Simulation summary

orthorhombic AuSbSe (space group Pmn2$_1$)
functional: r2SCAN+rVV10
n(Au 5d) per atom summed over filled states: 9.5
barycentre of the filled part of the Au 5d band referenced to the Fermi energy: -5.10 eV
n(Sb 5s) per atom summed over filled states: 1.8
barycentre of the filled part of the Sb 5s band referenced to the Fermi energy: -9.46 eV
n(Sb 5p) per atom summed over filled states: 3.0
barycentre of the filled part of the Sb 5p band referenced to the Fermi energy: -3.86 eV

TaCoAl2 (space group P4/mmm)
functional: DFT-r2SCAN
mean atoms-in-molecules (AIM) basin volume for Ta: 19.6 Å3
mean atoms-in-molecules (AIM) basin volume for Co: 19.6 Å3
mean atoms-in-molecules (AIM) basin volume for Al: 8.2 Å3

rock-salt MnO (space group Fm-3m)
functional: GW (G₀W₀@r2SCAN)
calculated energy band gap: 2.76 eV
experiment: band gap 3.9 eV

tetragonal Al$_2$ZnCo$_3$ (space group P4/mmm)
functional: DFT-r2SCAN
n(Co 3d) per atom summed over filled states: 8.1
barycentre of the filled part of the Co 3d band referenced to the Fermi energy: -1.69 eV
n(Zn 3d) per atom summed over filled states: 9.9
barycentre of the filled part of the Zn 3d band referenced to the Fermi energy: -7.17 eV
n(Al 3p) per atom summed over filled states: 2.4
barycentre of the filled part of the Al 3p band referenced to the Fermi energy: -4.21 eV

cubic RhSi$_{64}$ (space group P-43m)
functional: DFT-r2SCAN
zz component of the Rh electric-field-gradient tensor in its principal axis system: 0.00 ×10²¹ V/m²

orthorhombic Ag$_3$Sr$_4$Li (space group Pmm2)
functional: DFT-r2SCAN
bare Drude plasma energy: 3.54 eV
smallest eigenvalue of the unscreened plasma frequency tensor: 2.87 eV
lowest plasmon energy: 4.30 eV
spectral width of the transmission window above the plasmon: 0.00 eV
plasmonic quality factor −ε$_1$/ε$_2$ at 633 nm: 1.5
solar absorptance of an opaque sample: 29 %

orthorhombic GaIn$_3$Y$_4$ (space group Pmm2)
functional: DFT-r2SCAN
atomic volume: 27.2 Å3/atom

tetragonal Ga$_3$ZnCo$_4$ (space group P4/mmm)
functional: DFT-r2SCAN
closest Co–Ga contact distance: 2.44 Å
closest Co–Zn contact distance: 2.50 Å

orthorhombic Au$_3$Ca$_2$ (space group Cmcm)
functional: DFT-r2SCAN
ρλ along the worst axis: 21.8 ×10⁻¹⁶ Ω m²

monoclinic C$_8$H$_{12}$Ag$_2$FeN$_4$O$_2$S$_2$ (space group P2$_1$/c)
functional: r2SCAN+rVV10
mean atoms-in-molecules (AIM) basin volume for Ag: 27.7 Å3
mean atoms-in-molecules (AIM) basin volume for Fe: 7.8 Å3
mean atoms-in-molecules (AIM) basin volume for C: 12.0 Å3
mean atoms-in-molecules (AIM) basin volume for O: 14.4 Å3
mean atoms-in-molecules (AIM) basin volume for N: 16.7 Å3
mean atoms-in-molecules (AIM) basin volume for H: 5.8 Å3

tetragonal SnZnMg$_2$Sr (space group I4mm)
functional: DFT-r2SCAN
reflectance dip wavelength: 400 nm
reflectance at the local minimum of the reflection spectrum: 47 %

rhombohedral Bi$_2$Te$_2$S (space group R3m)
functional: r2SCAN+rVV10
Bader partial charge averaged over Bi sites: 0.95 e
Bader partial charge averaged over Te sites: -0.52 e
Bader partial charge averaged over S sites: -0.86 e